When ordered Ca0.5Sr0.5O (P4/mmm, #123) is calculated with GGA-PBE, the volume is 18 Å³/atom. When Mg6S5Se (P3m1, #156) is calculated with PET-MAD-S 1.6 (machine-learned potential), the volume is 23 Å³/atom. We ran GGA-PBEsol on a nanosheet of WS2 (+3% biaxial strain in its plane) and found that its CBM depth below vacuum is 4.3 eV. We ran GGA-PBE on K2CaC2O6 (R-3m) (-1.5% biaxial strain in the (0001) plane) and found that its static k value is 7. Experimentally, CsPbI3 (Pnma) has a volume of 44.39 Å³/atom (293 K, diffraction). When CsPbI3 (Pm-3m, #221) is calculated with r2SCAN meta-GGA, the volume is 51 Å³/atom. When Hg4Cr2As3I3 (Pm, #6) (spins ferromagnetic) is calculated with GGA-PBEsol, the total magnetic moment per atom is 0.7 μB/atom. When ordered PbS0.5Se0.5 (P2/m, #10) (+1% biaxial strain in the (010) plane) is calculated with GGA-PBEsol, the volume is 27 Å³/atom. We ran RPBE+D3 on a sheet of GeSSe (+0.8% biaxial strain in its plane) and found that its total energy per atom referenced to zero strain is 1.431 meV per atom and its mean normal membrane stress (tension positive) is 0.793 N/m.